Simulation summary

RbSn2Br5 (No. 140) by revPBE => energy of formation -1.03 eV per atom
AlB2-type terbium diboride by revPBE => volume 12.5 Å³ per atom [measured: volume 12.20 Å³/atom (diffraction)]
rock salt lead telluride, on the r2SCAN+D4 structure by DFT-r2SCAN (remark: of the electrons alone, at long wavelengths) => refractive index 4.82, birefringence 0.000 [measured: refractive index 5.5 (infrared, over 3.5-40 um)]
tetragonal lanthanum dicarbide (No. 139) by DFT-HSE06 => lattice constant a 3.941 Å, lattice constant c 6.547 Å [measured: a = 3.935, c = 6.571 Å (α, tetragonal CaC2 type)]
γ'-MoC (P63/mmc) by revPBE+D3 => bulk modulus 356 GPa
beta-NaFeO2-type lithium gallium selenide by LAK => lattice constant a 6.960 Å, lattice constant b 8.348 Å, lattice constant c 6.681 Å [measured: a = 6.832, b = 8.237, c = 6.535 Å (diffraction, on the paper's own axes)]
LiGaO2 (Pna21), on the r2SCAN structure by CAM-B3LYP => calculated band gap 8.25 eV [measured: band gap 5.6 eV (powder, optical band gap)]
yellow-phase CsSnI3 (Pnma), on the r2SCAN+rVV10 structure by r2SCANh => calculated band gap 2.79 eV
titanium silicon carbide MAX phase by SCAN => net moment 0.00 μB per atom
tetragonal calcium tungstate by optB88-vdW => energy of formation -2.94 eV per atom [measured: formation enthalpy -1645 kJ/mol (298 K, Barin's thermochemical tables)]
BIBO (bismuth triborate) by vdW-DF2 => calculated least direct gap 4.01 eV
zinc blende boron arsenide by rev-vdW-DF2 => elastic constant C33 268 GPa, elastic constant C44 146 GPa, elastic constant C66 146 GPa [measured: C44 149 GPa (cubic, single crystal, 298 K)]
L12 ScPt3 by revTPSS => energy of formation -1.04 eV per atom [measured: formation enthalpy -380 kJ/mol]
NaSc(SeO3)2 (No. 62), on the r2SCAN structure by LC-ωPBE => calculated least direct gap 10.89 eV [measured: optical gap 5.5 eV (298 K, UV-vis diffuse reflectance)]
HoPt3 (Pm-3m) by r2SCAN+D3 => lattice constant a 4.055 Å [measured: a = 4.064 Å (X-ray powder diffraction)]
europium(II) fluoride (No. 225) by DFT-PBEsol => TO phonon at Γ 175 cm⁻¹ [measured: zone-centre TO phonon 194 cm⁻¹ (fluorite, 298 K)]
hexagonal diiron phosphide by DFT-PBEsol => lattice constant a 5.653 Å, lattice constant c 3.426 Å [measured: a = 5.865, c = 3.456 Å (Fe2P type)]
Ti2GeC MAX phase (P63/mmc) by DFT-PBEsol => energy of formation -0.90 eV per atom
Pt (Fm-3m) by AM05 => elastic constant C33 360 GPa, elastic constant C44 76.6 GPa, elastic constant C66 76.6 GPa [measured: C44 76 GPa (fcc)]
iseite (Mn2Mo3O8) by DFT-PBE => lattice constant a 5.823 Å, lattice constant c 10.264 Å [measured: a = 5.798, c = 10.271 Å (single crystal, 300 K, single-crystal X-ray diffraction)]
rock salt silver bromide (No. 225) by DFT-r2SCAN => energy of formation -0.46 eV per atom [measured: formation enthalpy -23.78 kcal/mol (298.15 K)]
K2Te (Fm-3m) by vdW-DF2 => volume 47.3 Å³ per atom [measured: volume 45.15 Å³/atom (diffraction)]
filled skutterudite CeFe4P12 (Im-3) by optB86b-vdW => bulk modulus 164 GPa [measured: bulk modulus 162 GPa (filled skutterudite, high-pressure X-ray diffraction)]
molybdenum borocarbide (No. 63) by revTPSS => energy of formation -0.34 eV per atom
CdCl2-type cobalt chloride by revPBE (remark: it relaxed far from the starting structure) => static permittivity 5.6
trigonal tellurium (No. 152) by B3LYP (remark: it relaxed far from the starting structure) => volume 49.3 Å³ per atom [measured: volume 34.00 Å³/atom (diffraction)]
wittichenite (BiCu3S3) by rev-vdW-DF2 => energy of formation -0.25 eV per atom [measured: formation enthalpy -210 kJ/mol (at 298 K, by electromotive force measurements)]
alpha-antimony tetroxide by DFT-r2SCAN => volume 13.0 Å³ per atom [measured: volume 12.83 Å³/atom (diffraction)]
cesium hexafluorohafnate (No. 164) by DFT-r2SCAN (remark: without LO-TO splitting) => top optical phonon 581 cm⁻¹
rutile MnF2 (P42/mnm) by r2SCANh => bulk modulus 99 GPa [measured: bulk modulus 89.44 GPa (rutile, 293 K, adiabatic, Hill average of single-crystal constants, pulse ultrasonic)]
magnesium indium sulfide (No. 74) by DFT-HSE06 => volume 22.2 Å³ per atom [measured: MgIn2S4 (Fd-3m): volume 21.80 Å³/atom (diffraction)]
D024 ZrPd3 (P63/mmc) by r2SCAN0 => volume 15.7 Å³ per atom [measured: volume 15.74 Å³/atom (diffraction)]